- InTa3O9 [C2, #5]: HSE06 calculated bandgap 4.51 eV
- AgAlSi2P4 [I-42m, #121]: HSE06 calculated bandgap 1.37 eV
- Rb2ScAlF8 [I4/mmm, #139]: r2SCAN+rVV10 calculated bandgap 7.20 eV
- Pd2BeZn [P4/mmm, #123]: r2SCAN calculated bandgap 0.00 eV
- Pb3TeI4 [P-3m1, #164]: r2SCAN+rVV10 calculated bandgap 1.89 eV
- GdNiPb [Pnma, #62]: r2SCAN calculated bandgap 0.00 eV
- AgGaGeSe4 [I-4, #82]: HSE06 calculated bandgap 2.22 eV; vs lab value: Ag0.5Ga0.5Ge0.5Se2 (alloy, I-42d): band gap = 1.85 eV (optical absorption)
- Y3Au4In2 [Amm2, #38]: r2SCAN calculated bandgap 0.00 eV
- lithium orthovanadate [Pmn21, #31]: G0W0 with spin-orbit coupling calculated bandgap 6.99 eV; vs lab value: optical gap = 3.87 eV (single crystal, UV-visible transmission edge)
- Rb2AgTaS4 [Fddd]: HSE06 with spin-orbit coupling calculated bandgap 3.52 eV
- CuFeCl4 [C2221, #20]: r2SCAN+U+rVV10 calculated bandgap 0.76 eV
- Zr2V4N3 [P-421m, #113]: PBE calculated bandgap 0.00 eV
- Nb2Ni3CdSn3 [Imm2, #44]: r2SCAN calculated bandgap 0.51 eV
- ZnHfF6 [P42/m, #84]: HSE06 calculated bandgap 8.60 eV
- Li2MgSiS4 [Pmn21, #31]: HSE06 calculated bandgap 4.50 eV
- ZrFePo [F-43m, #216]: r2SCAN calculated bandgap 0.51 eV
- Li2MgCl4 [Imma, #74]: HSE06 calculated bandgap 6.83 eV
- cadmium telluromolybdate [P-421m, #113], start: r²SCAN: GW (G₀W₀@r2SCAN) calculated bandgap 4.97 eV; vs lab value: band gap = 3.59 eV (tetragonal)
- RbCaAlF6 [F-43m], start: r²SCAN: GW (G₀W₀@r2SCAN) calculated bandgap 12.19 eV
- Bi4MnTe4 [R-3m, #166]: r2SCAN+rVV10 calculated bandgap 0.00 eV
- Ca2Ni3Ga [C2/m, #12]: r2SCAN calculated bandgap 0.00 eV
- Tl2GeS3 [P-1, #2]: HSEsol calculated bandgap 2.18 eV; vs lab value: band gap = 2.3 eV
- cobalt manganite [P2/m, #10]: r2SCAN+rVV10 calculated bandgap 0.48 eV
- Cu(OH)F [P212121]: HSE06 calculated bandgap 4.23 eV